Computed values

| crystal | space group | case | functional | remark | result | experimental value |
|---|---|---|---|---|---|---|
| La4Ti3O12 | R-3 | -0.75% biaxial strain in the (0001) plane | CHGNet 0.3.0+D3(BJ) (machine-learned potential) | - | V/N 12.1 Å³ per atom | unstrained La4Ti3O12 (R-3): volume 12.33 Å³/atom (diffraction) |
| GeBiSbTe4 | - | sheet, +1.2% biaxial strain in its plane | RPBE | doubtful | EA 5.08 eV | - |
| trigonal Ga₂InN₃ | P3m1 | -1% biaxial strain in the (0001) plane | PET-OMat-S (machine-learned potential) | - | V/N 13.0 Å³ per atom | - |
| cubic CsN₆W₂ | Fd3̄m | on the lattice of CsW2O6 | DFT (PBE) | - | average nearest-neighbor distance 2.099 angstrom; N-site bond length averaged over the 2 nearest neighbours 1.954 angstrom | - |
| orthorhombic CdO₅Zn₄ | Imm2 | - | DFT (PBE) | - | effective mass of electrons 0.10 m₀ | - |
| trigonal LiSi₂ | P3̄m1 | - | MACE-MPA-0 (machine-learned potential) | without LO-TO splitting | highest optical phonon frequency at Γ 427 cm-1 | - |
| cubic CaCdCo₄O₈ | F4̄3m | -1% biaxial strain in the (001) plane | DFT (PBE) | - | volumetric mass density 5.672 g cm⁻³; average nearest-neighbor distance 1.971 angstrom; minimum distance from Co to its nearest neighbors 1.934 angstrom; largest Co–ligand distance in the first coordination shell 1.967 angstrom; (001) out-of-plane strain 1.552 % | - |
| Sn3S4Se2 | C2/m | C2/m order with 39% unlike pairs | PBE+D3(BJ) | - | length of lattice vector a 13.52 angstrom; b-axis lattice constant 3.723 angstrom; c 8.689 angstrom; volumetric mass density 5.024 g cm⁻³; average nearest-neighbor distance 2.603 angstrom; lattice angle β of the conventional cell 103.8 degrees | - |
| monoclinic CGe₃Si₃Sn | Cm | +2.4% uniaxial strain along [001] | PET-MAD-S 1.6 (machine-learned potential) | - | V/N 19.9 Å³ per atom | - |
| 2H-gold | - | +1.6% biaxial strain in the (11-20) plane | PBEsol+SOC | - | calculated energy gap 0.00 eV | unstrained Au (Fm-3m): band gap 0 eV (a metal, no gap) |
| HfZr4CN4 | R3m | -1.5% biaxial strain in the (0001) plane | DFT (PBE) | - | length of lattice vector a 3.213 angstrom; c 40.34 angstrom; volumetric mass density 8.447 g cm⁻³; average nearest-neighbor distance 2.271 angstrom; minimum distance from Hf to its nearest neighbors 2.245 angstrom; largest Hf–ligand distance in the first coordination shell 2.249 angstrom | - |
| hexagonal AlO₆Sc₂Y | P6̄m2 | at 16 GPa | DFT-LDA | doubtful | harmonic mean of the directional hole effective masses 1.992 m₀ | - |
| trigonal N₄NbTa₃ | P3m1 | - | MACE-MPA-0 (machine-learned potential) | - | formation enthalpy -0.82 eV/atom | - |
| cubic ClFNa₆O₈Se₂ | Fm3̄m | - | DFT (PBEsol) | - | Hill-averaged Poisson ratio 0.254; longitudinal wave velocity of the polycrystalline aggregate 5.033 km s⁻¹; S-wave velocity of the polycrystalline material 2.889 km s⁻¹; Debye characteristic temperature from elastic data 381.3 K | - |
| IrTe2 | Pnnm | - | PET-OMat-S (machine-learned potential) | - | V/N 24.7 Å³ per atom | IrTe2 (C2): volume 23.77 Å³/atom (100 K, diffraction) |
| Li2FeTe2 | P-4m2 | no spin | DFT (PBEsol) | - | DOS near E_F (about ±0.4 eV) 1.162 states/eV per atom | - |
| trigonal HgS₂Zn | P3m1 | at 3 GPa | DFT (r2SCAN) | - | harmonic mean of the directional hole effective masses 0.324 m₀ | - |
| monoclinic MoTe₄W | P2₁/m | +2.4% biaxial strain in the (001) plane, other dimensions held | optB88-vdW | - | DOS near E_F (about ±0.4 eV) 0.354 states/eV per atom | - |
| rock-salt lead telluride | - | - | hybrid DFT (HSE06) | - | calculated lowest direct bandgap 1.010 eV | smallest direct gap 0.32 eV (rocksalt, 300 K, direct) |
| tetragonal Hf₂O₈TiZr | I4̄2m | - | DFT (PBEsol) | - | effective mass of electrons 2.74 m₀ | - |
| rock-salt lanthanum antimonide | - | - | PBE+D4 | - | DOS near E_F (about ±0.2 eV) 0.153 states/eV per atom; average v_F 6.081 10⁵ m/s; G_VRH 32.11 GPa; Hill Young's modulus E_H 81.15 GPa; c11 146.9 GPa; c12 12.39 GPa | - |
| orthorhombic strontium indium sulfide | Cccm | +4.5% shear strain between [010] and [100] | DFT (PBE) | - | effective mass of electrons 0.27 m₀ | - |
| Cu3Pt | Imm2 | on the lattice of Ru3Pt | DFT (PBE) | - | DOS near E_F (about ±0.2 eV) 0.441 states/eV per atom; average v_F 6.274 10⁵ m/s | - |
| rhombohedral C₅Ge₃Nb₂ | R3m | on the lattice of Nb2Si3C5 | LAK | - | DOS near E_F (about ±0.2 eV) 0.327 states/eV per atom | - |